Calculated properties

formula & symmetry & case & experiment & theory & remark & result \\
\hline
Ag4IrPtNi2Al8 & Fmm2, orthorhombic & - & - & DFT-r2SCAN & - & optical reflectivity at a wavelength of 589 nm 54.49 %; n(589 nm) 2.918; extinction coefficient at 589 nm 3.209; n(193 nm) 1.385; extinction coefficient at 193 nm 1.832 \\
Pb4GeS2Se3 & R-3m, rhombohedral & (11-20) in-plane biaxial strain of -1.5% & - & DFT-HSE06 & - & cell volume per atom 26.2 Å^3/atom \\
Au2Ga2C3 & R3m, rhombohedral & at the lattice parameters of Au2Al2C3 & - & AM05 & - & D(E) averaged from about 0.2 eV below to about 0.2 eV above EF 0.329 states/eV per atom \\
Zr3Bi2As & Cmcm & on the lattice of Zr3Bi2Sb & - & PET-OMAD-S (machine-learned potential) & - & compression modulus 77 GPa \\
LaNiO3 & Pm-3m, cubic & - & - & DFT (LDA) & doubtful: it includes the strain energy of another functional's geometry & relative energy E_rel (reference: R-3c structure) 11.50 meV atom⁻¹ \\
OII-hafnia & - & (001) in-plane biaxial strain of -3% & - & DFT-r2SCAN & doubtful & harmonic mean of the directional hole effective masses 0.982 m_0 \\
Zn4Cd6SeSTe8 & P1, triclinic & (001) in-plane biaxial strain of -1% & - & DFT-r2SCAN & - & cell volume per atom 30.4 Å^3/atom \\
CrRh2Pb & I4/mmm, tetragonal & - & - & MACE-MPA-0 (machine-learned potential) & - & formation energy from the elements 0.05 eV atom⁻¹ \\
CaNbO2 & R-3m & - & - & DFT-PBEsol & - & formation energy from the elements -2.33 eV atom⁻¹ \\
MnCo2In3 & P4/mmm & - & - & PET-OMat-S (machine-learned potential) & - & cell volume per atom 16.0 Å^3/atom \\
Nb8Co4SnSb3 & Cm, monoclinic & - & - & DFT-HSE06 & - & D(E) averaged from about 0.4 eV below to about 0.4 eV above EF 0.379 states/eV per atom \\
Y2CoNi3Si4 & P-4m2 & +1.5% biaxial strain in the (100) plane & - & DFT-PBEsol & - & D(E) averaged from about 0.2 eV below to about 0.2 eV above EF 0.532 states/eV per atom; DOS spin polarization near EF 5.27 %; maximum spin magnetic moment on a single atom 0.415 μ_B; E_strained − E_unstrained 5.835 meV atom⁻¹; average in-plane normal stress (+ tensile, − compressive) 4.259 GPa \\
PtCu6In & P-6m2, hexagonal & under 10 GPa & - & DFT-PBEsol & - & calculated bandgap 0.00 eV \\
V3Ge & Cmcm & - & V3Ge (Pm-3n): volume 13.65 Å³/atom (diffraction) & DFT-PBEsol & - & cell volume per atom 13.1 Å^3/atom \\
Zr5Ni4Al & P4/m, tetragonal & -0.8% [110] uniaxial strain & - & MACE-MPA-0 (machine-learned potential) & - & E_strained − E_unstrained 0.285 meV atom⁻¹; σ_uniaxial (tensile > 0) -0.672 GPa \\
chalcopyrite AgGaS2 & I-42d & +1.2% biaxial strain in the (100) plane & - & DFT-r2SCAN & - & electron band mass 0.18 m_0 \\
PdSnS & Pca21 & - & - & DFT-PBEsol & - & formation energy from the elements -0.56 eV atom⁻¹ \\
manganese aluminum & P4/mmm, tetragonal & +3% [110] uniaxial strain & unstrained MnAl (τ, P4/mmm): ordered moment 1.94 μB (for Mn) & OFR2 & doubtful: the cell isn't fully relaxed & D(E) averaged from about 0.2 eV below to about 0.2 eV above EF 0.505 states/eV per atom; ⟨vF⟩ 4.836 10⁵ m/s; DOS spin polarization near EF -38.27 %; maximum spin magnetic moment on a single atom 2.468 μ_B; E_strained − E_unstrained 6.459 meV atom⁻¹; σ_uniaxial (tensile > 0) 5.512 GPa \\
ScSb3Se4TeS & Pm, monoclinic & - & - & HSE06+D3 & - & shortest Sc–X distance (X in the first shell) 2.706 angstrom; largest Sc–ligand distance in the first coordination shell 2.804 angstrom \\
Mn3P & Cmcm, orthorhombic & -0.8% [010] uniaxial strain & - & DFT-PBEsol & - & D(E) averaged from about 0.2 eV below to about 0.2 eV above EF 0.890 states/eV per atom; DOS spin polarization near EF -20.52 %; maximum spin magnetic moment on a single atom 1.748 μ_B; E_strained − E_unstrained 0.743 meV atom⁻¹; σ_uniaxial (tensile > 0) -2.508 GPa \\
MoGaO2 & R-3m, rhombohedral & - & - & DFT-r2SCAN & - & cell volume per atom 11.3 Å^3/atom \\
ZrPtS3Se & Pm, monoclinic & - & - & rev-vdW-DF2 & - & GH 23.01 GPa; polycrystalline Young's modulus (Hill) 57.61 GPa; Poisson's ratio from the Hill-averaged bulk and shear moduli 0.252 \\
Y2CoReCSi2 & Cm, monoclinic & - & - & DFT-r2SCAN & - & cell volume per atom 16.3 Å^3/atom \\
BaIn2O4 & I4/mmm, tetragonal & at the lattice parameters of SrIn2O4 & - & TASK & - & electron band mass 0.35 m_0 \\
CoNi7B4 & Amm2, orthorhombic & uniaxial [001] strain of +2%, laterally clamped & - & DFT-PBEsol & - & net spin moment 0.05 μB per atom \\
antimonselite (antimony triselenide) & - & - & refractive index 4.939 (at 800 nm, crystalline state, ellipsometry) & mBEEF & - & absorption edge at α = 10 μm⁻¹ 1.471 eV; optical reflectivity at a wavelength of 589 nm 49.60 %; n(589 nm) 5.116; extinction coefficient at 589 nm 1.788; n(193 nm) 1.028; extinction coefficient at 193 nm 1.669 \\
VRu3 & Pm-3m, cubic & - & - & RPA@PBEsol & doubtful: it includes the strain energy of another functional's geometry & formation energy from the elements -0.09 eV atom⁻¹ \\
CaB4O7 & Cmcm & +3.6% biaxial strain in the (001) plane & - & DFT-r2SCAN & - & largest B–ligand distance in the first coordination shell 1.864 angstrom; ε⊥ (normal to the (001) plane) -2.041 % \\
Mn2Pt2Ni3 & Cmmm, orthorhombic & - & - & DFT-PBEsol & - & D(E) averaged from about 0.2 eV below to about 0.2 eV above EF 1.494 states/eV per atom; DOS spin polarization near EF -6.89 %; maximum spin magnetic moment on a single atom 0.791 μ_B \\
Bi2TeO6 & Cmce, orthorhombic & under 3 GPa & - & DFT-r2SCAN & - & harmonic mean of the directional hole effective masses 2.914 m_0; median energy of optical excitations 7.509 eV \\
barium tetragermanate & P321, trigonal & (11-20) in-plane biaxial strain of +1.6% & - & DFT-HSE06 & - & calculated bandgap 5.12 eV \\
Ta3C4 & Immm, orthorhombic & at the lattice parameters of Ta3B4 & - & r2SCAN+rVV10 & doubtful: a control may not isolate what it is meant to, or may not be quite as described & D(E) averaged from about 0.2 eV below to about 0.2 eV above EF 0.370 states/eV per atom \\